DFT results

r²SCAN predicts that Y4Ni3Ge (Pmm2) has an elastic shear modulus of 25 GPa and a Young's modulus (Y) of 68 GPa.

Boltzmann equation in r²SCAN+rVV10, with Li's mass set to 107.9 gives chalcopyrite lithium aluminum ditelluride (temperature: 300, mass of: Li, mass: 107.9) a coherence fraction κ$_C$/(κ$_P$ + κ$_C$) at 300 K from r2SCAN BTE calculations with one element's mass modified of 2.79 %, a r2SCAN BTE 4ph share of heat-carrying phonon scattering at T = 300 K with mass substitution on one element of 13.3 %, a κ-weighted median phonon MFP at 300 K with mass substitution on one element (Boltzmann transport, r2SCAN meta-GGA) of 101.0 nm, a lattice thermal conductivity along the a axis at 300 K from the Boltzmann transport equation in r2SCAN with the atomic mass of one element changed of 2.65 W m-1 K-1, a b-axis lattice thermal conductivity at 300 K (BTE, r2SCAN) with the atomic mass of one element changed of 2.65 W m-1 K-1 and a κ$_L$ along c at 300 K (r2SCAN BTE, mass of one atomic species changed) of 3.03 W m-1 K-1.

r²SCAN+rVV10 predicts that Chevrel-phase NdMo$_6$Se$_8$ has an ω$_p$ (maximum over directions) of 1.77 eV and a difference between the maximum and minimum plasma frequencies of 0.86 eV.

Meep, on r²SCAN predicts that BaBiO3 (Pm-3m) has a wire-grid polarizer extinction ratio at 365 nm of 4.3 dB and an optical transmission through the wire-grid polarizer (WGP) at 365 nm of 80 %.

rev-vdW-DF2 gives 1T-hafnium(IV) telluride (P-3m1) a V/N of 29.9 A^3/atom.

r²SCAN+rVV10 gives Sn$_2$SeS (Pmn2$_1$) a V/N of 25.9 A^3/atom.

Meep, on r²SCAN with the gap of HSE06 gives Ba2HfTiO6 (P4/mmm) a wire-grid polarizer extinction ratio at 193 nm of 15.4 dB and an optical transmission through the wire-grid polarizer (WGP) at 193 nm of 43 %.

HSE06 gives Bi$_2$Si$_2$O$_7$ (C2/m) a formation energy per atom of -2.10 eV per atom.

r²SCAN predicts that the (101) surface of Bi24Nb2O41 (P222) has a surface energy σ of 0.59 J/m2.

r²SCAN predicts that the (13-1) surface of MgPdAu4 (C2/m) has a work function φ of 4.77 eV.

r²SCAN predicts that Ti$_2$W$_2$C$_3$ (C2/m) has a formation energy per atom of -0.58 eV per atom.

derived from AMSET without the carriers' screening of phonons (r²SCAN's bands fitted to HSE06's, with spin-orbit coupling), and from the phonons' Boltzmann equation (r²SCAN+rVV10) predicts that ottemannite Sn2S3 (Pnma) has a peak p-type ZT at 600 K with the lattice thermal conductivity scaled from 300 K of 0.3.

r²SCAN gives a (01-15)-oriented surface of Na$_3$Pt$_7$B$_2$ (R-3m) a surface energy σ of 1.28 J/m2.

r²SCAN gives a (110)-oriented surface of CsCl-type ScCd a surface energy σ of 1.25 J/m2.

r²SCAN+rVV10 gives KSbP$_2$Se$_6$ (P2$_1$) a ρ of 4.21 g cm⁻³, an energy above the convex hull of competing phases of -26 meV/atom and an E$_{coh}$ of 3.15 eV per atom.

a photodiode's simulation (drift-diffusion, with HSE06's gap and AMSET on r²SCAN's bands) gives anti-PbCl2-type caesium selenide (wavelength: 230, thickness: 2000, diameter: 80, bias: 5, gap: HSE06, bands: semilocal) a photodiode f$_{3dB}$ of 1.82 GHz, a quantum efficiency η at λ = 230 nm of 100 %, a bandwidth-efficiency product of 1.82 GHz and a saturation photocurrent per unit area of 106.4 A/cm².

r²SCAN predicts that KTa$_2$Te$_4$ (C2/m) (wavelength: 1550, thickness: 10) has a CIE 1976 colour parameter b* of -2, a metric chroma (C*) of 2, a solar absorptance α$_s$ (flat surface) of 66 %, a T$_{vis}$ (daylight, 10 nm thick film) of 54 %, a bandwidth of hyperbolic dispersion of 0.00 eV and an absolute reflectance anisotropy between polarizations at 1550 nm of 49 points.

When Mn2CoAl (F-43m) is measured, the saturation moment per atom is 0.4875 μB (polycrystal, 5 K, SQUID). r²SCAN gives Mn$_2$CoAl (Fm-3m) a largest local moment of 3.37 Bohr magnetons, a μ$_{0M}$ of 1.87 T, an absolute spin polarisation at the Fermi level of 9 % and a magnetic energy difference ΔE = E$_{other}$ − E$_{FM}$ (lowest-energy other order) of 103 meV per magnetic atom.

PBEsol gives Ti2NbSb (P4/mmm) an elastic shear modulus of 73 GPa and a Young's modulus (Y) of 187 GPa.

PBEsol gives a (110)-oriented surface of antiperovskite Er$_3$TlC a surface energy σ of 1.49 J/m2.

r²SCAN+rVV10 gives Lu6FeBi2 (P-62m) a bulk modulus of 67 GPa.

r²SCAN+rVV10 predicts that D019 Ti3In (P63/mmc) has a ρ of 5.92 g cm⁻³, an energy above the convex hull of competing phases of 6 meV/atom, an E$_{coh}$ of 4.53 eV per atom and a DOS at E$_F$ of 0.55 per eV per atom.

r²SCAN+rVV10 gives AgIn$_3$P$_2$Te$_2$ (P-4m2) a net magnetization of 0.00 μ_B/atom.

r²SCAN predicts that a (10-10)-oriented surface of HfNbInC (P-3m1) has a work function φ of 4.01 eV.

HSE06 gives Ca$_3$GaAs$_3$ (Pnma) a 300 K lattice thermal conductivity (LTC) along a from the Peierls–Boltzmann equation using HSE06 of 1.49 W m-1 K-1, a lattice thermal conductivity along the b axis at 300 K from the Boltzmann transport equation with HSE06 of 2.94 W m-1 K-1, a c-axis lattice thermal conductivity at 300 K from the Boltzmann transport equation with HSE06 of 1.23 W m-1 K-1, a κ-weighted median phonon MFP (HSE06, BTE, 300 K) of 15.3 nm, an isotopically pure mean κ$_L$ at 300 K (HSE06, BTE) of 1.90 W m-1 K-1 and a τ$_{4ph}$⁻¹/τ$_{tot}$⁻¹ for heat-carrying phonons at T = 300 K (HSE06, Boltzmann equation) of 6.0 %.

When Sr(OH)2 (Pnma) is measured, the formation enthalpy is -959.4 kJ/mol (298 K). HSE06+D3 predicts that Sr(OH)$_2$ (strontium dihydroxide) (Pnma) has a formation energy per atom of -1.97 eV per atom.

As measured, AgGaS2 (I-42d) has a thermal conductivity of 0.015 W/(cm K) (chalcopyrite). Boltzmann equation in PET-MAD, on a structure that the potential relaxed and DFT didn't predicts that AgGaS$_2$ (AGS) (I-42d) (temperature: 300) has a mean phonon thermal conductivity κ$_{ph}$ at 300 K from the Peierls-Boltzmann equation with a learned interatomic potential of 0.89 W m-1 K-1, a phonon thermal conductivity in the direction of highest conductivity at 300 K from Boltzmann transport calculations with an ML potential of 0.90 W m-1 K-1, a lattice contribution to the thermal conductivity at 300 K, minimized over direction (Boltzmann equation, ML interatomic potential) of 0.87 W m-1 K-1, a max/min LTC anisotropy at 300 K (MLIP-BTE) of 1.04, an isotropic average of κ$_l$ at 300 K in the absence of isotopic disorder (MLFF-based Boltzmann transport calculation) of 0.90 W m-1 K-1 and an average phonon linewidth as a percentage of frequency at 300 K from a BTE calculation with a machine learning potential (MLP) of 4.07 %.

strained cells' levels (r²SCAN, without spin-orbit coupling) gives Cd2Zn2Te3Se (C2) an electron deformation potential of 5.6 eV.

r²SCANh gives SrTi$_2$O$_5$ (Pnma) a net magnetization of 0.00 μ_B/atom.

r²SCAN gives LiAsTeO$_6$ (P-31c) a ρ of 5.05 g cm⁻³, an energy above the convex hull of competing phases of -7 meV/atom and an E$_{coh}$ of 4.01 eV per atom.

HSE06 gives Er$_5$CuS$_4$ (I4/m) (remark: 4f levels left out) a calculated VBM–CBM gap of 0.00 eV.

PBE0 predicts that Sr3Hf2O7 (Ccce) has a calculated direct band gap of 6.46 eV, a calculated electronic band gap E$_g$ with SOC included of 6.42 eV, a ρ of 6.96 g cm⁻³ and an energy above the convex hull of competing phases of 11 meV/atom.